Simulation summary

rhombohedral intermetallic TiMo<sub>3</sub> [R-3m, no. 166] by DFT (PBEsol) → mean atomic volume 15 Å^3/atom
orthorhombic tungsten germanide (W<sub>2</sub>Ge) [Ibam, no. 72] by AM05 → mean atomic volume 15 Å^3/atom
orthorhombic GeNbSiZr [Pmm2, no. 25] by r2SCAN meta-GGA → mean atomic volume 17 Å^3/atom
In3O4Br [P4/mmm] by DFT (PBEsol) → unit cell dimension a 3.840 angstrom, c 8.529 angstrom, ρ 6.450 g/cm³, average nearest-neighbor distance 2.286 angstrom, min. Br–1NN distance 3.460 angstrom, distance from Br to its farthest first-shell neighbor 4.264 angstrom
cubic lithium copper hafnium sulfide (LiCuHf<sub>4</sub>S<sub>8</sub>) [F-43m, no. 216] by SevenNet-l3i5 (machine-learned potential) (remark: without LO-TO splitting) → highest Γ-point phonon frequency 414 1/cm
tetragonal strontium hafnium zirconium oxide (Sr<sub>2</sub>HfZrO<sub>6</sub>) [P4/mcc, no. 124] by MACE-MPA-0 (machine-learned potential) → mean atomic volume 14 Å^3/atom
fcc elemental silver by r2SCAN meta-GGA → bulk elastic modulus 104 GPa; vs expt.: bulk modulus = 103 GPa (fcc, polycrystal)
monoclinic tantalum vanadium oxide (Ta<sub>3</sub>VO<sub>10</sub>) [Pm, no. 6], under 12 GPa by PBEsol+U → mean atomic volume 12 Å^3/atom
tetragonal GeSi<sub>3</sub> [P-4m2, no. 115] by DFT (PBEsol) → mean atomic volume 21 Å^3/atom
Te3Cl2 [P21/c] by r2SCAN+D3(BJ) → mean atomic volume 31 Å^3/atom; vs expt.: volume = 30.26 Å³/atom (diffraction)
YPtSb [F-43m] by r2SCAN meta-GGA → computed bandgap energy 0.4 eV; vs expt.: band gap = 0.16 eV (high-temperature resistivity)
trigonal vanadium molybdenum bromide (VMoBr<sub>6</sub>) [P-31m, no. 162] by RPBE (remark: doubtful: it includes the strain energy of another functional's geometry) → formation enthalpy -0.7 eV atom⁻¹
tetragonal ditungsten boride (W<sub>2</sub>B) [I4/mcm, no. 140] by DFT (PBEsol) → formation enthalpy -0.3 eV atom⁻¹; vs expt.: formation enthalpy = -66.9 kJ/mol (tetragonal, 298 K)
orthorhombic intermetallic MnCu<sub>3</sub> [Cmmm, no. 65], uniaxial [010] strain of -1.5% by SevenNet-0 (machine-learned potential) (remark: not the ground state) → strain energy per atom 0.144 meV atom⁻¹, uniaxial stress σ (positive in tension) -0.224 GPa
gamma-copper iodide by r2SCAN meta-GGA → unit cell dimension a 6.023 angstrom, ρ 5.791 g/cm³, average nearest-neighbor distance 2.608 angstrom; vs expt.: a = 6.04 Å (zincblende (B3), 298 K), density = 5.62 g/cm³ (288 to 298 K)
CoNi3 [I4/mmm], +1% uniaxial strain along [001] by DFT (PBEsol) → mean atomic volume 10 Å^3/atom
rhombohedral AlNi<sub>2</sub>O<sub>6</sub>Sb [R3, no. 146] by DFT (PBE) → total magnetic moment per atom 0.0 μB per atom
tetragonal lithium silver gallium sulfide (LiAgGa<sub>2</sub>S<sub>4</sub>) [I-42m, no. 121], (001)-plane biaxial strain: +2.4% by DFT (PBEsol) (remark: doubtful) → orientationally averaged effective hole mass (harmonic average) 0.588 m₀, strain energy per atom 5.646 meV atom⁻¹
rock-salt lead(II) telluride [Fm-3m, no. 225], under 1.5 GPa by GFN1-xTB (tight binding) → mean atomic volume 30 Å^3/atom; vs expt.: PbTe (Fm-3m) at ambient pressure: volume = 33.90 Å³/atom (diffraction)
rhombohedral SeTeZn<sub>2</sub> [R3m, no. 160] by r2SCAN meta-GGA → mean atomic volume 25 Å^3/atom
trigonal Al<sub>4</sub>In<sub>2</sub>NSb<sub>5</sub> [P3m1, no. 156], under 1.5 GPa by DFT (PBEsol) → mean atomic volume 27 Å^3/atom
triclinic bismuth antimonate (BiSbO<sub>4</sub>) [P-1, no. 2], under 5 GPa by HSEsol → computed minimum direct band gap 3.406 eV
hexagonal GeSi [P6<sub>3</sub>/mmc, no. 194] by MACE-MPA-0 (machine-learned potential) → Voigt–Reuss–Hill shear modulus 21.51 GPa, VRH Young's modulus 59.00 GPa, ΔE relative to P3m1 331.6 meV atom⁻¹
orthorhombic intermetallic ZnBi [Pbca, no. 61], (001)-plane biaxial strain: +4.5% by DFT (PBEsol) → distance from Bi to its farthest first-shell neighbor 3.075 angstrom, strain component in the direction normal to (001) -4.463 %